First-principles data

Ni1 Pd1 Si2 (space group Pmn2_1), (100) face, d_slab = 11.9 Å by GGA-PBE -> work function φ 4.68 eV
Se8 Sn3 Ta1 (space group P2/m), sheet, 1-layer by GGA-PBEsol -> work function φ 5.32 eV
Mo1 Si4 W1 (space group C2/m), (100) face, d_slab = 11.7 Å by DFT-LDA -> work function φ 4.62 eV
Sc3In (space group Pm-3m), (111) surface, 10.3 Å film by GGA-PBE -> work function φ 3.75 eV
Co1 Mn1 (space group Pm-3m), (110) face, d_slab = 6.0 Å by GGA-PBE -> work function φ 4.68 eV
Cd2 S1 Se1 (space group P4/mmm), (110) face, d_slab = 11.1 Å by DFT-LDA (remark: doubtful) -> work function φ 5.34 eV
cubic PdSe2, (001) face, d_slab = 12.4 Å by GGA-PBE -> work function φ 4.87 eV [measured: PdSe2 (puckered pentagonal layered, Pbca): work function 4.88 eV (film, 20 layers, Kelvin probe force microscopy)]
CoAuAs2S2 (space group P21), (100) surface, 5.9 Å film by GGA-PBE -> work function φ 4.80 eV
As2 Fe2 Li1 Zn1 (space group Pmma), (110) face, d_slab = 7.7 Å by GGA-PBE (remark: doubtful) -> work function φ 4.51 eV
TaNb2P3 (space group Cc), (010) surface, 21.1 Å film by GGA-PBEsol -> work function φ 4.09 eV
PtGe2 (space group Pnnm), (100) surface, 5.8 Å film by GGA-PBEsol -> work function φ 4.59 eV
NaMoO2 (space group R-3m), (11-20) surface, 4.2 Å film by GGA-PBEsol -> work function φ 2.46 eV
SnSeTe (space group P3m1), (11-20) surface, 10.3 Å film by r2SCAN meta-GGA -> work function φ 4.92 eV
Cu4 Ni1 (space group C2/m), (001) face, d_slab = 5.4 Å by GGA-PBE -> work function φ 4.49 eV
C1 Ge3 Si2 (space group Imm2), (100) face, d_slab = 5.4 Å by PBE+D3 -> work function φ 4.93 eV
Mo1 S4 Sn1 (space group Cm), sheet, 1-layer by PBE+D3(BJ) -> work function φ 5.92 eV
Co1 Mn1 Ni1 Pd1 (space group Pmm2), (110) face, d_slab = 6.4 Å by GGA-PBEsol -> work function φ 4.86 eV
HfZrSe2Te2 (space group Pm), sheet, 1 layer by rev-vdW-DF2 -> work function φ 4.93 eV
Hf1 N5 Zr4 (space group Immm), (010) face, d_slab = 6.8 Å by GGA-PBEsol -> work function φ 2.24 eV
Mo2 Nb1 Ta2 W1 (space group Cmm2), (010) face, d_slab = 9.2 Å by GGA-PBEsol -> work function φ 4.72 eV
In (space group Im-3m), (110) surface, 13.5 Å film by PBE+D3 -> work function φ 3.82 eV [measured: In (tetragonal, I4/mmm): work function 4.12 eV]
TiVSi4 (space group P2/c), (001) surface, 5.8 Å film by MS2 -> work function φ 4.71 eV
rock-salt InP (space group Fm-3m), (110) face, d_slab = 3.9 Å by rev-vdW-DF2 -> work function φ 4.93 eV [measured: InP (F-43m): work function 4.45 eV (single crystal, (110) face, n-type surface)]
2H-TaS2, sheet, 1-layer by DFT-LDA -> work function φ 6.16 eV [measured: TaS2 (P63/mmc): work function 5.6 eV]
C3 Hf1 Ta2 (space group I4/mmm), (110) face, d_slab = 4.5 Å by GGA-PBE -> work function φ 3.24 eV
Se8 Ti1 W1 Zr2 (space group P2/m), sheet, 1-layer by vdW-DF-cx -> work function φ 5.27 eV
Ag1 W2 (space group Fmmm), (001) face, d_slab = 20.8 Å by r2SCAN+rVV10 -> work function φ 5.92 eV
Lu (space group P6_3/mmc), (0001) face, d_slab = 10.7 Å by GGA-PBEsol -> work function φ 3.45 eV [measured: Lu (hcp, P63/mmc): work function 3.3 eV]
WSSe (space group R3m), sheet, 4 layers by PBE+D3(BJ) (remark: doubtful) -> work function φ 5.63 eV
Fe1 Te2, (010) film, ca. 9 Å thick, outermost tellurium exchanged for sulfur by GGA-PBE -> work function φ 4.92 eV
Th2S3-type Ti2O3, (100) face, d_slab = 15.6 Å by GGA-PBEsol -> work function φ 5.08 eV [measured: Ti2O3 (R-3c): work function 3.9 eV (single crystal, (10-12) face, UHV cleaved)]
S1 Sn1 Te1 (space group P3m1), sheet, number of layers: 4 by r2SCAN+D3(BJ) -> work function φ 5.03 eV